DFT results

crystal  symmetry  case  method  remark  result  experiment
monoclinic I8 Sn1 Ti1  No. 3  -  PET-OMAD-S+D3(BJ) (machine-learned potential)  -  bulk modulus 19 GPa  -
wurtzite beryllium telluride  No. 186  -  PET-OMAD-S (machine-learned potential)  -  bulk modulus 59 GPa  BeTe (zinc blende (B3), F-43m): bulk modulus 66.8 GPa (powder, 300 K)
half-Heusler HfNiSn  F-43m  -3% uniaxial strain along [111]  PBE  -  lowest optical phonon at the zone centre (negative if imaginary) 167.7 cm⁻¹  -
trigonal C1 Ge2 Pb1 Si2  No. 156  -  PBE  -  bulk modulus 71 GPa  -
trigonal Ga2 Ge2 Te5  No. 164  -2.4% biaxial strain in the (0001) plane  rVV10  -  calculated band gap 0.0 eV  -
27R-silicon carbide  -  +2.4% uniaxial strain along [1-100]  CHGNet 0.3.0 (machine-learned potential)  -  volume 11 Å³/atom  unstrained SiC (27-layer polytype, R3m): volume 10.34 Å³/atom (diffraction)
rhombohedral Li1 Nb1 S3  No. 161  -  r²SCAN+D3(BJ)-ATM  without LO-TO splitting  highest zone-center phonon 456 cm-1  -
calcium oxide  -  at 0.5 GPa  HSE06+D3(BJ)  -  calculated smallest direct gap 5.772 eV  CaO (Fm-3m) at ambient pressure: smallest direct gap 7.08 eV (assigned to Γ though others put the least direct gap at X, at an unstated temperature)